Computed values

formula; space group; case; theory; remark; result; experimental value
Ta3CrTe7Se; -; sheet; LDA; -; "DOS within ~0.4 eV of E_F 0.436 states/eV per atom; spin polarisation of the electronic states near the Fermi level 16.29 %; largest on-site spin moment 1.380 μB; mixing energy relative to isostructural Ta3CrSe8 and Ta3CrTe8 sheets -6.365 meV/atom"; -
Ge4SSeTe2; Pm; sheet, 2 layers; r2SCAN; doubtful; CBM depth below vacuum 4.18 eV; -
PdZrWS6; Cm; Bi substituting for S (site 3 of 6), 1 in 18; PBE+D3(BJ); -; DOS within ~0.4 eV of E_F 0.238 states/eV per atom; -
HfSn2S5Se; P3m1; Te substituting for Se, 1 in 4; r2SCAN; -; "calculated largest gap near E_F 0.480 eV; calculated gap between the highest occupied and lowest unoccupied levels 0.480 eV"; -
CsKSiF6; F-43m; (110) surface, 9.1 Å film; PBEsol; -; calculated energy gap 6.62 eV; -
Co2CuAg; P-6m2, #187; Co-site Au (next to 6 Co and 6 Cu), 25% Au; PBEsol; -; "DOS within ~0.4 eV of E_F 0.929 states/eV per atom; spin polarisation of the electronic states near the Fermi level -64.62 %; largest on-site spin moment 1.770 μB"; -
Hf2SeTe3; P3m1; neutral Hf vacancy (next to 3 Se and 3 Te), 24-atom cell, from the pure elements; PBE+D3(BJ); -; formation energy 3.79 eV; -
RbFeCl3; P63/mmc; (10-10) surface, 12.2 Å film; LDA; doubtful: it includes the strain energy of another functional's geometry; specific surface energy 0.24 J m-2; -
CoAgAl2; P4/mmm; (110) surface, 6.0 Å film; LDA; -; "DOS within ~0.2 eV of E_F 0.786 states/eV per atom; spin polarisation of the electronic states near the Fermi level -9.36 %; largest on-site spin moment 0.189 μB"; -
Zr3Ti4PdSi8; Pm; -; LDA; doubtful: it includes the strain energy of another functional's geometry; formation energy -0.76 eV per atom; -
MoSeTe; P-6m2, #187; Se-site As, 1 in 8; HSEsol; doubtful; "total spin moment per cell 0.000 μB; largest on-site spin moment 0.000 μB"; -
ordered In3Te3.5Se0.5; Pm, #6; middle pair; LDA; -; DOS within ~0.4 eV of E_F 0.267 states/eV per atom; -
MgO; -; O-site N, 1 in 16; PBEsol; -; "unit cell dimension a 4.223 Å; ⟨d⟩ from the doped site to its 6 NNs 2.127 Å; relative change in volume per atom 0.967 %"; -
Al4Ga2Te3Se3; -; 2D sheet; LDA; doubtful: the cell and its end members may not have kept one structure; mixing energy relative to isostructural Al2TeSe and Ga2TeSe sheets -9.786 meV/atom; -
BaFe2Al9; P6/mmm; -; PBE; -; "unit cell dimension a 8.003 Å; lattice constant c 3.937 Å"; a = 8.013, c = 3.934 Å (single crystal, 295 K, single-crystal XRD)
WMoSi4; -; (010) film, about 8 Å thick ({001} on the underlying tetragonal axes), with As for the outermost Si; PBEsol; doubtful; work function 4.85 eV; -
Na6ZnSn2; C2/m, #12; -; PBEsol; -; "unit cell dimension a 9.985 Å; unit-cell parameter b 5.429 Å; lattice constant c 9.232 Å; density 2.955 g/cc; mean nearest-neighbor separation 2.967 Å; interaxial angle β in the conventional cell 98.18 °"; a = 10.077, b = 5.473, c = 9.316 Å (single crystal, 293 K, single-crystal X-ray diffraction, on the paper's own axes)
ordered CoGe0.25Si0.75; R3, #146; neutral Si antisite on the Ge site, 32-atom cell; PBEsol; -; "avg. 1NN radial relaxation around the defect (+ outward, − inward) -0.025 Å; largest displacement of a host atom 0.034 Å"; -
HfGeO4; P2/c, #13; (001)-oriented surface, 4.9 Å film; WC; -; ionization potential 5.51 eV; -
Co3Ag3Cu3In2Pd; P3m1, #156; -; MACE-MPA-0 (machine-learned potential); -; Debye temperature (elastic) 238.4 K; -
ScZrGa2Ge2; Amm2, #38; neutral Sc antisite on the Ge site (next to 4 Ga, 2 Ge, 4 Sc and 2 Zr), 36-atom cell, from the pure elements; PBEsol; -; formation energy 0.47 eV; -
wolframite-type ScNbO4; P2/c, #13; (001)-oriented surface, 7.6 Å film; PBEsol; -; "mean nearest-neighbor separation 1.913 Å; film thickness (nucleus to nucleus) 6.703 Å; smallest interatomic separation 1.818 Å"; -
SnPtTeSSe2; -; neutral Te vacancy in a sheet, 36-atom cell; PBE; doubtful; ionization potential 5.10 eV; -
CaCdSn; P31m, #157; -; PBE; -; DOS within ~0.4 eV of E_F 0.149 states/eV per atom; -